First-principles data

Within PBEsol, with the gap widened to HSE06's, CsRbAu2 intermetallic in Fm-3m (carriers: holes) is found to have an ε∞ (scissor-corrected to the HSE06 gap) of 5.3 and a static relative permittivity εr with the bandgap opened to match HSE06 of 9.9. BeThO3 in Pm-3m was studied in hybrid DFT (HSE06), where its calculated band gap Eg equals 4.01 eV. sodium lithium iodide (NaLiI2) in Pmc2_1 was studied in r2SCAN+rVV10, where its net magnetic moment μ equals 0.00 Bohr magnetons per atom. Within r2SCAN+rVV10, holmium ruthenium germanide (Ho3Ru2Ge3) in Cmcm (remark: 4f levels left out) is found to have a calculated band gap Eg of 0.00 eV. Tl3WO3F3 in R3 was studied in DFT (r2SCAN), where its calculated band gap Eg equals 3.66 eV. Within r2SCAN, for the best-conducting or the mean polarisation, Mg2PtSb in F-43m is found to have a first plasmon energy Ep (best-conducting or mean polarisation) of 15.56 eV. NdAuAs2 in Cmme was studied in r2SCAN+rVV10, where its volumetric mass density equals 9.13 g/cm^3, its formation energy with respect to competing phases equals 43 meV/atom and its total density of states (TDOS) at EF equals 0.31 per eV per atom. Within DFT (PBEsol), CaLaSi2H2 in Amm2 is found to have a volume of 16.5 A^3/atom. Within r2SCAN, for one domain at 0 K, La2BiO4Br in P4mm is found to have an absolute c-axis piezoelectric strain coefficient d33 of 7.7 pC/N. Na3Mg3CuPb2 intermetallic in P-62m was studied in DFT (r2SCAN), where its volume equals 24.2 A^3/atom. Within vdW-DF-cx, NiAs-type platinum monobismuthide is found to have a formation energy per atom of -0.24 eV/atom. Within DFT (r2SCAN), platinum monoboride in P-3m1 is found to have a volume of 12.0 A^3/atom. In the lab, PtB (P63/mmc) shows a volume of 9.91 Å³/atom (diffraction). Within r2SCAN+rVV10, MgGe2As2S2 in R-3m is found to have a volumetric mass density of 4.11 g/cm^3, a formation energy with respect to competing phases of 13 meV/atom and an E_coh of 3.78 eV/atom. Within hybrid DFT (HSE06), Cs3RhClF5 in Cm is found to have a calculated direct gap Eg^dir of 4.27 eV. Within r2SCAN+rVV10, TiReOsSb in P4/nmm is found to have a net magnetic moment μ of 0.00 Bohr magnetons per atom. LiCuCN2 in Cmme was studied in DFT (r2SCAN) (remark: without LO-TO splitting), where its highest phonon wavenumber at q = 0 (without LO–TO splitting) equals 2235 cm⁻¹.